crystal  symmetry  system  functional  remark  result  experiment
KPF6  Fm-3m, no. 225  -  DFT (r2SCAN)  -  formation enthalpy -3.0 eV/atom  KPF6 (phase not stated): formation enthalpy = -2337 kJ/mol
ScP5  P21/m  -  r2SCAN+rVV10  -  formation enthalpy -0.5 eV/atom  -
FeIr3  P-6m2, no. 187  -  DFT (r2SCAN)  -  ρ 19.05 g/cm3; E_hull (compound itself excluded from the hull) 113 meV atom⁻¹; cohesive energy 6.51 eV/atom; DOS at the Fermi level 0.95 per eV per atom  FeIr3 (chengdeite, Pm-3m): density = 19.3 g/cm³ (X-ray density)
K2GeOS2  P-1  -  DFT (r2SCAN)  -  ρ 2.49 g/cm3; cohesive energy 3.80 eV/atom  -
La5Ir19P12  P-62m, no. 189  -  DFT (r2SCAN)  -  rigidity modulus 78 GPa; elastic modulus 209 GPa  -
CaAg2Ge2  I4/mmm, no. 139  compare: mixture  DFT (PBEsol)  -  volume calculated with the PBEsol functional 19.84 Å3/atom; E_form at the PBEsol level -0.351 eV/atom  volume = 20.49 Å³/atom (diffraction)
Sr3Si2As4  C2/c, no. 15  -  DFT (r2SCAN)  -  V/N 27 Å3/atom  volume = 26.78 Å³/atom (diffraction)
AlPSe2S2  P222  (010) surface  DFT (r2SCAN)  -  γ_surf 0.3 J m⁻²  -
NbRu2  P63/mmc, no. 194  -  PBEsol+DMFT at 600 K with a fixed double counting  -  DMFT magnetic-ion character of the band-edge states (lesser of the two edge values, 0 if there is no gap or a broad band defines it) 0.00 %  -
CsErZnTe3  Cmcm, no. 63  -  HSE06+D3  4f moments left out  net magnetic moment μ 0.0 μ_B/atom  -
A-site-ordered perovskite LaCu3Fe4O12  -  -  r2SCAN+U  -  net magnetic moment μ 0.0 μ_B/atom  -
MgCdSi2P4  I-4, no. 82  -  DFT (r2SCAN)  -  calculated minimum direct band gap 1.72 eV  -
RhPt3  I4/mmm, no. 139  -  DFT (r2SCAN)  -  ρ 19.07 g/cm3; E_hull (compound itself excluded from the hull) -2 meV atom⁻¹; cohesive energy 5.65 eV/atom; DOS at the Fermi level 1.27 per eV per atom  -
MoCoSi  Pnma, no. 62  -  DFT (r2SCAN)  -  ρ 8.13 g/cm3; E_hull (compound itself excluded from the hull) 19 meV atom⁻¹; cohesive energy 5.41 eV/atom; DOS at the Fermi level 0.52 per eV per atom  -
defect chalcopyrite ZnGa2Te4  -  -  r2SCAN+rVV10  -  net magnetic moment μ 0.0 μ_B/atom  -
CaPb2Sb2  R-3m, no. 166  -  DFT (r2SCAN)  -  formation enthalpy -0.5 eV/atom  -
La2PtZn  P21/m, no. 11  -  DFT (r2SCAN)  -  ρ 8.47 g/cm3; E_hull (compound itself excluded from the hull) 24 meV atom⁻¹; cohesive energy 4.54 eV/atom; DOS at the Fermi level 0.69 per eV per atom  -
Sc2O2S  P63/mmc, no. 194  -  DFT (r2SCAN)  -  net magnetic moment μ 0.0 μ_B/atom  -
Na2PtH6  Fm-3m, no. 225  -  DFT (r2SCAN)  -  net magnetic moment μ 0.0 μ_B/atom  -
Ni4Zn  I4/m, no. 87  -  DFT (r2SCAN)  -  lowest zone-centre optical mode frequency 185 cm-1; highest zone-centre vibrational wavenumber excluding the longitudinal-optical (LO) shift 268 cm-1  -
α-PbO2-type ZnF2  -  -  the RPA on the bulk modulus (on r2SCAN's orbitals)  -  B_0 (RPA) 113.3 GPa  ZnF2 (P42/mnm): bulk modulus = 105 GPa
RbZnSn3  Cmcm  -  DFT (r2SCAN)  -  V/N 29 Å3/atom  -
Gd3NCl6  P-1, no. 2  -  r2SCAN+rVV10  the magnetic order is undecided  net magnetic moment μ 0.0 μ_B/atom  -
(101) As2TeS2 surface  C2/m, no. 12  -  r2SCAN+rVV10  -  γ_surf 0.2 J m⁻²  -